DFT results

compound & space group & case & method & remark & result & observed \\
\hline
trigonal Cd$_{2}$PtSSe$_{2}$ & P$\bar{3}$m1 & - & DFT-r2SCAN & - & mass density 8.202 g/cc; mean nearest-neighbour distance 2.655 Å; length of lattice vector a 3.835 Å; unit cell dimension c 9.697 Å; mean distance between the platinum site and the 6 closest atoms 2.599 Å & - \\
orthorhombic TaW$_{7}$ & Cmmm & - & DFT-r2SCAN & - & mass density 18.92 g/cc; mean nearest-neighbour distance 2.751 Å; length of lattice vector a 6.366 Å; b 8.999 Å; unit cell dimension c 4.498 Å; minimum distance from W to any other atom 2.746 Å & - \\
PdSe & P63/mmc & - & r²SCAN+rVV10 & - & mass density 8.478 g/cc; mean nearest-neighbour distance 2.632 Å; length of lattice vector a 3.817 Å; unit cell dimension c 5.756 Å; minimum distance from Pd to any other atom 2.632 Å & PdSe (P42/m): density = 7.8 g/cm³ \\
monoclinic Pb$_{6}$Zn$_{4}$Se$_{4}$TeS$_{5}$ & Pm & - & DFT-r2SCAN & - & mass density 6.634 g/cc; mean nearest-neighbour distance 2.641 Å; length of lattice vector a 7.124 Å; b 4.117 Å; unit cell dimension c 17.99 Å; conventional unit cell angle β 90.04 deg & - \\
TaZnAl2 & P4/mmm & - & DFT-r2SCAN & - & mass density 8.182 g/cc; mean nearest-neighbour distance 2.770 Å; length of lattice vector a 3.972 Å; unit cell dimension c 3.862 Å; minimum distance from Zn to any other atom 2.770 Å & - \\
rhombohedral strontium titanate (SrTiO$_{3}$) & R3m & - & DFT-PBEsol & - & mass density 5.144 g/cc; mean nearest-neighbour distance 2.068 Å; length of lattice vector a 5.511 Å; unit cell dimension c 6.756 Å; minimum distance from Ti to any other atom 1.909 Å & SrTiO3 (Pm-3m): density = 5.13 g/cm³ (synthetic) \\
LiGaSe2 & P-4m2 & - & DFT-r2SCAN & - & mass density 4.230 g/cc; mean nearest-neighbour distance 2.448 Å; length of lattice vector a 3.907 Å; unit cell dimension c 6.034 Å; mean distance between the lithium site and the 4 closest atoms 2.510 Å & LiGaSe2 (Pna21): density = 4.24 g/cm³ (single crystal, calculated from X-ray cell) \\
orthorhombic Mo$_{2}$TaVSe$_{8}$ & Pmm2 & - & r²SCAN+D3(BJ) & - & mass density 7.033 g/cc; mean nearest-neighbour distance 2.523 Å; length of lattice vector a 3.344 Å; b 12.80 Å; unit cell dimension c 5.824 Å; mean distance between the tantalum site and the 6 closest atoms 2.563 Å & - \\
Sc5Ge3 & P63/mcm & - & DFT-r2SCAN & - & mass density 4.553 g/cc; mean nearest-neighbour distance 2.759 Å; length of lattice vector a 7.943 Å; unit cell dimension c 5.909 Å; mean distance between the germanium site and the 11 closest atoms 2.999 Å & a = 7.94, c = 5.88 Å (hexagonal) \\
cubic Ru$_{7}$Ni & Fm$\bar{3}$m & - & DFT-PBEsol & - & mass density 12.18 g/cc; mean nearest-neighbour distance 2.643 Å; length of lattice vector a 7.476 Å; mean distance between the ruthenium site and the 12 closest atoms 2.643 Å & - \\
hexagonal MoCo$_{7}$ & P$\bar{6}$m2 & - & DFT-r2SCAN & doubtful & mass density 9.478 g/cc; mean nearest-neighbour distance 2.472 Å; length of lattice vector a 5.019 Å; unit cell dimension c 4.084 Å; mean distance between the cobalt site and the 12 closest atoms 2.505 Å & - \\
α-stannous pyrophosphate & P2$_{1}$/c & - & DFT-r2SCAN & - & mass density 4.069 g/cc; mean nearest-neighbour distance 1.630 Å; length of lattice vector a 5.197 Å; b 9.657 Å; unit cell dimension c 7.377 Å; conventional unit cell angle β 114.9 deg & Sn2P2O7 (amorphous): density = 4.009 g/cm³ (288.6 K) \\
monoclinic C$_{6}$Cl$_{4}$Se$_{6}$Ru$_{2}$ & C2/m & at 2 GPa & r²SCAN+rVV10 & - & mass density 3.401 g/cc; mean nearest-neighbour distance 1.857 Å; average first-shell bond length around the Se site 1.663 Å & - \\
orthorhombic HfMnIr & Imma & - & DFT-PBEsol & - & mass density 15.51 g/cc; mean nearest-neighbour distance 2.607 Å; length of lattice vector a 4.820 Å; b 5.291 Å; unit cell dimension c 7.150 Å; mean distance between the hafnium site and the 16 closest atoms 2.999 Å & - \\
orthorhombic La$_{2}$Mg$_{6}$SiGe & Amm2 & - & DFT-r2SCAN & - & mass density 3.565 g/cc; mean nearest-neighbour distance 2.819 Å; length of lattice vector a 6.208 Å; b 6.210 Å; unit cell dimension c 12.67 Å; average first-shell bond length around the Mg site 2.883 Å & - \\
Si2Te3 & P1 & - & DFT-r2SCAN & - & mass density 5.094 g/cc; mean nearest-neighbour distance 2.576 Å; length of lattice vector a 5.703 Å; b 6.905 Å; unit cell dimension c 8.120 Å; average first-shell bond length around the Si site 3.033 Å & Si2Te3 (hexagonal, P-31c): density = 4.53 g/cm³ (X-ray) \\
cubic BaSrNiSbO$_{6}$ & F$\bar{4}$3m & +1% biaxial strain in the (001) plane & DFT-r2SCAN & - & mass density 6.595 g/cc; mean nearest-neighbour distance 2.141 Å; shortest Sr–neighbor distance in the first coordination shell 2.808 Å; d$_{max}$ from Sr to its first coordination shell 2.832 Å; relative change in the (001) interplanar spacing -0.726 % & - \\
tetragonal Mn$_{2}$PdFe$_{9}$ & P4/mmm & - & DFT-PBEsol & - & mass density 8.865 g/cc; mean nearest-neighbour distance 2.421 Å; length of lattice vector a 3.970 Å; unit cell dimension c 8.544 Å; mean distance between the manganese site and the 8 closest atoms 2.407 Å & - \\
Mg2Zn2S3Te & R3m & - & DFT-HSE06 & - & mass density 3.571 g/cc; mean nearest-neighbour distance 2.419 Å; length of lattice vector a 4.023 Å; unit cell dimension c 40.13 Å; mean distance between the zinc site and the 4 closest atoms 2.405 Å & - \\
YTiCl6 & Fm-3m & - & DFT-r2SCAN & - & mass density 2.274 g/cc; mean nearest-neighbour distance 2.438 Å; length of lattice vector a 10.07 Å; mean distance between the chlorine site and the 2 closest atoms 2.517 Å & - \\
tetragonal AuAlSiSe$_{4}$ & I$\bar{4}$ & - & DFT-HSE06 & - & mass density 5.542 g/cc; mean nearest-neighbour distance 2.356 Å; length of lattice vector a 5.699 Å; unit cell dimension c 10.48 Å; mean distance between the gold site and the 4 closest atoms 2.618 Å & - \\
rhombohedral YZn$_{2}$SbO$_{6}$ & R3 & - & DFT-PBEsol & - & mass density 6.119 g/cc; mean nearest-neighbour distance 2.013 Å; length of lattice vector a 5.339 Å; unit cell dimension c 14.43 Å; mean distance between the yttrium site and the 6 closest atoms 2.248 Å & - \\
ReW$_{3}$S$_{7}$Te & P3m1, No. 156 & - & r²SCAN+D3(BJ) & - & mass density 8.004 g/cc; mean nearest-neighbour distance 2.430 Å; length of lattice vector a 3.234 Å; unit cell dimension c 24.95 Å; mean distance between the rhenium site and the 6 closest atoms 2.380 Å & - \\
orthorhombic CaMg$_{2}$CdSe$_{4}$ & Fmmm & - & DFT-HSE06 & - & mass density 4.725 g/cc; mean nearest-neighbour distance 2.787 Å; length of lattice vector a 5.686 Å; unit cell dimension c 11.24 Å; mean distance between the cadmium site and the 6 closest atoms 2.808 Å & - \\
monoclinic ZrSn$_{3}$S$_{4}$Te$_{4}$ & C2 & - & DFT-PBEsol & - & mass density 5.522 g/cc; mean nearest-neighbour distance 2.673 Å; length of lattice vector a 13.13 Å; b 7.728 Å; unit cell dimension c 7.570 Å; conventional unit cell angle β 121.8 deg & - \\
monoclinic SnPbGe$_{3}$Si & Cc & - & DFT-r2SCAN & - & mass density 5.869 g/cc; mean nearest-neighbour distance 2.528 Å; length of lattice vector a 7.357 Å; b 12.74 Å; unit cell dimension c 7.355 Å; conventional unit cell angle β 110.1 deg & - \\
hexagonal Fe$_{2}$Sn & P6$_{3}$/mmc & - & DFT-PBEsol & - & mass density 9.094 g/cc; mean nearest-neighbour distance 2.530 Å; length of lattice vector a 4.336 Å; unit cell dimension c 5.167 Å; average first-shell bond length around the Fe site 2.742 Å & a = 4.224, c = 5.222 Å (diffraction) \\
cubic Laves phase uranium dialuminide & - & - & DFT-PBEsol & - & mass density 8.799 g/cc; mean nearest-neighbour distance 2.846 Å; length of lattice vector a 7.611 Å; mean distance between the aluminum site and the 6 closest atoms 2.691 Å & density = 8.14 g/cm³ (face-centered cubic), a = 7.795 Å (face-centered cubic, X-ray diffraction) \\
rhombohedral AlBN$_{2}$ & R3m & - & DFT-HSE06 & - & mass density 3.361 g/cc; mean nearest-neighbour distance 1.638 Å; length of lattice vector a 2.841 Å; unit cell dimension c 13.95 Å; mean distance between the aluminum site and the 4 closest atoms 1.816 Å & - \\
hexagonal Co$_{12}$Ag$_{3}$Pd & P$\bar{6}$m2 & - & DFT-PBEsol & - & mass density 9.886 g/cc; mean nearest-neighbour distance 2.441 Å; length of lattice vector a 5.159 Å; unit cell dimension c 8.286 Å; mean distance between the silver site and the 12 closest atoms 2.645 Å & - \\
Zr2MnIr2CuAl2 & Fmm2 & - & DFT-r2SCAN & - & mass density 10.12 g/cc; mean nearest-neighbour distance 2.653 Å; length of lattice vector a 8.713 Å; b 8.795 Å; unit cell dimension c 12.66 Å & - \\
monoclinic HgSnSTe & P2/m & - & DFT-r2SCAN & - & mass density 7.573 g/cc; mean nearest-neighbour distance 2.902 Å; length of lattice vector a 7.250 Å; b 4.222 Å; unit cell dimension c 7.287 Å; conventional unit cell angle β 109.7 deg & - \\